GLLB-SC gives an ultrathin sheet of ordered W₀.₅Mo₀.₅Se₂ (uniaxial ε = +1.5% along the shortest lattice translation) a calculated direct gap Eg,dir of 2.082 eV.

WC predicts that YInAl2N4 in P2/m has a calculated direct gap Eg,dir of 1.498 eV.

r2SCAN gives HfSiC₂ in #6 a calculated direct gap Eg,dir of 0.910 eV.

r²SCANh gives Na₃PaF₈ (sodium octafluoroprotactinate(V)) in #139 (uniaxially strained by -1.2% along [001]) a calculated direct gap Eg,dir of 6.102 eV.

HSEsol gives ordered Sc₀.₅Al₀.₅N in #123 a calculated direct gap Eg,dir of 1.724 eV.

LAK gives Mg₃Zn₄O₇ in #8 (Cm configuration, 52% heteroatomic pairs) a calculated direct gap Eg,dir of 2.405 eV.

GFN1-xTB (tight binding) predicts that 3R-molybdenum diselenide (+1.5% equibiaxial strain in (0001), other strain components zero) (remark: doubtful: it relaxed to a cell whose proportions differ from the given one's by over 8%) has a calculated direct gap Eg,dir of 1.069 eV. Measurements on unstrained MoSe2 (2H, P63/mmc) find a smallest direct gap of 1.69 eV (single crystal, 77 K, A exciton series limit, E perpendicular to c, exciton absorption series).

GW (G0W0 from PBE) gives ordered In₀.₅Ga₀.₅S in #186 a calculated direct gap Eg,dir of 1.868 eV.

AM05 gives LaLuAl₂O₆ in #146 a calculated direct gap Eg,dir of 5.120 eV.

PW91 gives Pb2ZrSnO6 in P4/mmm a calculated direct gap Eg,dir of 2.410 eV.

HSE06@PBE predicts that 14H-silicon carbide (uniaxially strained by +1.6% along [112̄0]) has a calculated direct gap Eg,dir of 3.919 eV. Experiment gives unstrained SiC (cubic, F-43m) a smallest direct gap of 6.0 eV (300 K).

HSE06 gives Ba₂TiSnO₆ in #123 (uniaxially strained by +2% along [001]) a calculated direct gap Eg,dir of 4.258 eV.

PBEsol gives Li₂AgSb in #216 a calculated direct gap Eg,dir of 0.225 eV.

HSE06@PBE predicts that CsPbI₂Br in #123 (under an applied pressure of 2 GPa) has a calculated direct gap Eg,dir of 1.199 eV.

PBEsol gives PbHf₂SiO₈ in #44 a calculated direct gap Eg,dir of 1.030 eV.

B3LYP predicts that ordered SbOBr₀.₅I₀.₅ in #99 has a calculated direct gap Eg,dir of 2.829 eV.

GFN1-xTB (tight binding) gives WMo3S8 in P-6m2 (remark: doubtful: it relaxed to a cell whose proportions differ from the given one's by over 8%) a calculated direct gap Eg,dir of 0.885 eV.

GLLB-SC predicts that ZrBr4 in P2/c has a calculated direct gap Eg,dir of 4.736 eV.

HSE03 predicts that α-GaPO4 in P3121 has a calculated direct gap Eg,dir of 6.183 eV. When it is measured, the band gap is 7.1 eV.

optB88-vdW gives SnCdTe₂ in #160 (strained +4.5% in shear between [11̄00] and [112̄0]) a calculated direct gap Eg,dir of 0.464 eV.

SCAN predicts that wurtzite ZnS in P63mc (-0.75% biaxial strain in the (10-10) plane) has a calculated direct gap Eg,dir of 2.805 eV. As measured, unstrained ZnS (2H, P63mc) has a band gap of 3.91 eV (2 K, gap at Gamma).

AM05 gives ZrTi3O8 in P2 (at 15 GPa) a calculated direct gap Eg,dir of 2.457 eV.

PBEsol+D3 predicts that Au₂BiSbS₄ in #9 (uniaxially strained by +1% along [001]) has a calculated direct gap Eg,dir of 1.599 eV.

PW91 gives MgB2SnO6 in R-3 a calculated direct gap Eg,dir of 3.700 eV.